{"compound": "T′-CuLa2O4", "method": "PBEsol", "density of states within about 0.2 eV of the Fermi energy [states/eV per atom]": 0.119}
{"compound": "Ni3Ir8", "space_group": "C2/m", "system": "under an applied pressure of 7.5 GPa", "method": "r²SCAN", "cell volume per atom [A^3/atom]": 13.1}
{"compound": "C18H16N4O2", "space_group": "P-1", "system": "under an applied pressure of 2 GPa", "method": "DD-RSH-CAM", "calculated direct band gap [eV]": 3.460}
{"compound": "Pt4FePd3", "space_group": "P4/mmm", "method": "PBEsol", "isotropic aggregate V_S [km s⁻¹]": 2.157, "Debye temperature Θ_D from the average sound velocity [K]": 296.8}
{"compound": "L12 Ni3Fe", "space_group": "Pm-3m", "system": "+3% biaxial strain in the (111) plane", "method": "r²SCAN", "calculated VBM–CBM gap [eV]": 0.00}
{"compound": "AgKCl3", "space_group": "R-3c", "method": "r²SCAN", "cell volume per atom [A^3/atom]": 25.6}
{"compound": "Bi3Cu4K", "space_group": "P4/mmm", "method": "PET-OMat-S (machine-learned potential)", "cell volume per atom [A^3/atom]": 23.6}
{"compound": "AgTePSe", "space_group": "R3m", "method": "r²SCAN", "remark": "doubtful: the gap is so narrow that the bands may be inverted", "harmonic average of the effective mass of holes over crystal directions [m_e]": 0.054}
{"compound": "AlMnSi", "space_group": "Pnma", "method": "HSE06", "calculated VBM–CBM gap [eV]": 1.98}
{"compound": "Ni4ZrSb", "space_group": "F-43m", "system": "(001) biaxial strain, ε = +1.2%", "method": "r²SCAN", "calculated VBM–CBM gap [eV]": 0.00}
{"compound": "Sr3Sb2O8", "space_group": "R-3m", "method": "PBEsol", "ΔE_f [eV/atom]": -2.19}
{"compound": "Rh2CaO6", "space_group": "P-31m", "method": "r²SCAN", "ρ [g/cm3]": 4.972, "average nearest-neighbor distance [Å]": 1.996, "a-axis lattice constant [Å]": 5.163, "unit cell dimension c [Å]": 4.946, "mean bond length between the Ca site and its 6 nearest neighbours [Å]": 2.364}
{"compound": "Cd2Au2ScY", "space_group": "P4/mmm", "system": "(110) biaxial strain, ε = +1.5%", "method": "PBEsol", "cell volume per atom [A^3/atom]": 20.7}
{"compound": "Ga6Co5V", "space_group": "Immm", "system": "(010) biaxial strain, ε = +2%", "method": "r²SCAN", "density of states within about 0.4 eV of the Fermi energy [states/eV per atom]": 0.469, "spin polarization ratio near the Fermi energy [%]": 9.16, "max. atomic spin moment m_s [μB]": 1.749}
{"compound": "CsRbAgBi", "space_group": "Ama2", "method": "SCAN", "average electron effective mass [m_e]": 0.20}
{"compound": "Cu2Rh7Sr3", "space_group": "R-3m", "system": "under an applied pressure of 2.5 GPa", "method": "r²SCAN", "calculated VBM–CBM gap [eV]": 0.00}
{"compound": "Al4Nb2Lu", "space_group": "I4/mmm", "system": "+3% (001) biaxial strain, out-of-plane dimension fixed", "method": "optB88-vdW", "density of states within about 0.2 eV of the Fermi energy [states/eV per atom]": 0.536}
{"compound": "γ-Si3N4", "space_group": "Fd-3m", "system": "+3% (111) biaxial strain, out-of-plane dimension fixed", "method": "DD-RSH-CAM", "calculated VBM–CBM gap [eV]": 4.69, "lab value": "unstrained Si3N4 (γ, spinel, Fd-3m): band gap 5.05 eV (direct)"}
{"compound": "Ga4AlAsP4", "space_group": "Imm2", "method": "HSE06", "calculated VBM–CBM gap [eV]": 2.17}
{"compound": "C30H12O4", "space_group": "P-1", "method": "rVV10", "cell volume per atom [A^3/atom]": 9.5, "lab value": "volume 9.88 Å³/atom (298 K, diffraction)"}
{"compound": "SnHg5Se5Te", "space_group": "P2/m", "system": "at 3 GPa", "method": "r²SCAN", "a-axis lattice constant [Å]": 7.079, "lattice parameter b [Å]": 4.082, "unit cell dimension c [Å]": 9.917, "ρ [g/cm3]": 9.527, "average nearest-neighbor distance [Å]": 2.826, "mean bond length between the Hg site and its 6 nearest neighbours [Å]": 2.891}
{"compound": "SnPt6Ta", "space_group": "P4/mmm", "method": "HSE06", "density of states within about 0.2 eV of the Fermi energy [states/eV per atom]": 0.362}
{"compound": "ordered Hf0.25Ti0.25Zr0.5TaGe", "space_group": "P4mm", "system": "uniaxial strain ε = -1% along [100]", "method": "PBEsol", "density of states within about 0.4 eV of the Fermi energy [states/eV per atom]": 0.527, "strain energy per atom [meV per atom]": 0.431, "stress along the uniaxial loading direction (positive for tension) [GPa]": -0.602}
{"compound": "Lu4CGa2", "space_group": "I4/mmm", "method": "r²SCAN", "ρ [g/cm3]": 9.234, "average nearest-neighbor distance [Å]": 2.493, "a-axis lattice constant [Å]": 4.689, "unit cell dimension c [Å]": 13.92, "mean first-shell distance at the Lu site [Å]": 2.355}
{"compound": "VWFe2Co8", "space_group": "P-4m2", "method": "r²SCAN", "remark": "doubtful", "net spin moment [Bohr magnetons per atom]": 1.35}
{"compound": "CS2", "space_group": "R-3c", "system": "under an applied pressure of 1 GPa", "method": "GW (G0W0@r2SCAN)", "calculated direct band gap [eV]": 5.475}
{"compound": "BaSrGa2", "space_group": "C2", "method": "LDA", "density of states within about 0.4 eV of the Fermi energy [states/eV per atom]": 0.630}
{"compound": "Ti3Pd2Ni2P4", "space_group": "Pm", "system": "on the lattice of Zr3Pd2Ni2P4", "method": "HSE06", "calculated VBM–CBM gap [eV]": 0.00}
{"compound": "Zr3Ba4O10", "space_group": "I4/mmm", "system": "under an applied pressure of 8 GPa", "method": "r²SCAN", "volume strain ε_V [%]": -4.973}
{"compound": "Sc4Ni6SnGe3", "space_group": "Pm", "system": "at 1.5 GPa", "method": "r²SCAN", "density of states within about 0.4 eV of the Fermi energy [states/eV per atom]": 0.621}
{"compound": "Y4BiSbS4", "space_group": "P4/mmm", "method": "HSE06", "density of states within about 0.2 eV of the Fermi energy [states/eV per atom]": 0.403}
{"compound": "PbInLuCl6", "space_group": "P312", "method": "PBEsol", "ΔE_f [eV/atom]": -1.58}